First-principles data

GaKTe₂ (I4̄2d, no. 122)
functional: DFT-PBEsol
enthalpy of formation: -0.6 eV/atom

ZrRuIrAl (F-43m)
functional: r2SCAN+rVV10
mean atomic volume: 15 Å³/atom

Ga5N2As3 (R3m), on the lattice of Ga5N2P3
functional: DFT-PBEsol
wavenumber of the lowest-lying optical phonon at the Brillouin zone centre (negative if imaginary): 34.68 cm^-1

Ag3SbTe3 (R3c)
functional: PET-OMAD-S (machine-learned potential)
enthalpy of formation: 0.0 eV/atom

Mo₃W₄ (R3m, no. 160)
functional: MACE-MPA-0 (machine-learned potential)
enthalpy of formation: 0.0 eV/atom

Cu₂RhBa (R3m, no. 160)
functional: PET-MAD-S 1.6 (machine-learned potential)
elastic stiffness c44: 11.42 GPa
Poisson's ratio (Hill): 0.330

tetragonal NbYO₄ (I4₁/a, no. 88)
functional: DFT (LDA)
remark: doubtful: it includes the strain energy of another functional's geometry
enthalpy of formation: -3.5 eV/atom

2H-AlCuO₂ (P6₃/mmc, no. 194), external pressure of 8 GPa
functional: DD-RSH-CAM
calculated electronic band gap: 4.4 eV

Al₃BN₂P₂ (P4̄m2, no. 115), (001) plane strained biaxially by +0.8%
functional: DFT-PBEsol
mean atomic volume: 13 Å³/atom

V₂LuYO₈ (I4̄, no. 82), same cell size and shape as LuInV₂O₈
functional: DFT-r2SCAN
wavenumber of the lowest-lying optical phonon at the Brillouin zone centre (negative if imaginary): 135.6 cm^-1

A15 Cr3Pt (Pm-3n)
functional: DFT (LDA)
mean atomic volume: 12 Å³/atom
measured: volume 13.08 Å³/atom (diffraction)

W₂NiCoP₄ (P3̄m1, no. 164)
functional: DFT-PBEsol
density of states N(E) averaged over approximately EF ± 0.2 eV: 0.316 states/eV per atom
arithmetic mean of the Voigt and Reuss shear moduli: 132.0 GPa
aggregate Young's modulus Y (VRH): 332.4 GPa
elastic stiffness c11: 361.3 GPa
elastic stiffness c12: 154.6 GPa
elastic stiffness c13: 154.3 GPa

TaZr₂Mg (Cmmm, no. 65)
functional: HSE12s
remark: doubtful: it relaxed to a cell whose proportions differ from the given one's by over 8%
density of states N(E) averaged over approximately EF ± 0.2 eV: 0.625 states/eV per atom
average Fermi velocity: 3.625 10⁵ m/s

CuNiTe (F4̄3m, no. 216)
functional: rMS-RPBEl
calculated electronic band gap: 0.0 eV

InZr₂N (R3̄m, no. 166), same cell size and shape as Ti₂InN
functional: DFT-PBEsol
remark: without LO-TO splitting
top zone-centre optical mode: 656 cm^-1

IrTiGeSi (Cmmm, no. 65)
functional: optPBE-vdW
calculated electronic band gap: 0.0 eV

H₆O₂ICl (R3m, no. 160)
functional: HSE06+D3
calculated electronic band gap: 5.7 eV

GeSn10C (P3m1)
functional: DFT-PBEsol
wavenumber of the lowest-lying optical phonon at the Brillouin zone centre (negative if imaginary): 22.52 cm^-1

InBaGeH (P3m1, no. 156)
functional: DFT-PBEsol
bulk elastic modulus: 43 GPa

ordered Mg₀.₅Zn₀.₅O (Pmmn, no. 59), (100) plane strained biaxially by +0.75%
functional: DFT-HSE06
calculated electronic band gap: 4.1 eV
measured: Mg0.5Zn0.5O (alloy, P63mc): band gap 4.5 eV (film)

3R-MoSe₂, [11̄00] axis strained uniaxially by +0.5%
functional: GFN1-xTB (tight binding)
wavenumber of the lowest-lying optical phonon at the Brillouin zone centre (negative if imaginary): 130.3 cm^-1

TeSe₂ (C2, no. 5), under uniaxial strain of -3% in the [010] direction, other dimensions fixed
functional: r2SCAN+D3(BJ)
wavenumber of the lowest-lying optical phonon at the Brillouin zone centre (negative if imaginary): 108.0 cm^-1

GaInSc₂N₄ (P2/m, no. 10), (001) plane strained biaxially by +2.4%
functional: PET-OMAD-S+D3(BJ) (machine-learned potential)
strain energy Es: 16.79 meV atom⁻¹
average in-plane stress (tensile positive): 9.944 GPa

Zr2RhAu (P4/mmm)
functional: MS-PBEl
mean atomic volume: 18 Å³/atom

PdTe2 (P-3m1), +2% uniaxial strain along [11-20], other dimensions held
functional: DFT-r2SCAN
mean NN distance: 2.729 Å
smallest first-neighbour distance of tellurium: 2.729 Å
longest Te bond length in the first coordination shell: 2.731 Å

BiTlMgCl₆ (P312, no. 149), +2.4% (112̄0) biaxial strain, out-of-plane dimension fixed
functional: DFT-r2SCAN
mean NN distance: 2.643 Å
smallest first-neighbour distance of bismuth: 2.731 Å
longest Bi bond length in the first coordination shell: 2.748 Å

ε-InSe (P6̄m2, no. 187), (0001) plane strained biaxially by -1.2%
functional: r2SCAN+D3(BJ)
out-of-plane strain ε⊥ for the (0001) orientation: 0.870 %

WAlO4 (Cmmm)
functional: DFT-r2SCAN
density of states N(E) averaged over approximately EF ± 0.2 eV: 0.158 states/eV per atom

HfCu₂BaS₄ (I222, no. 23), same cell size and shape as BaCu₂HfSe₄
functional: DD-r2SCANH
calculated electronic band gap: 3.1 eV

AlZnNO (Pmc2₁, no. 26)
functional: DFT-r2SCAN
mean atomic volume: 11 Å³/atom

MgCN2 (Pnma)
functional: PET-OMat-S (machine-learned potential)
E − E(P63/mmc): 35.00 meV atom⁻¹

wolframite NbInO₄, [100], [010] shear strain component = +3%
functional: DFT-r2SCAN
wavenumber of the lowest-lying optical phonon at the Brillouin zone centre (negative if imaginary): 117.2 cm^-1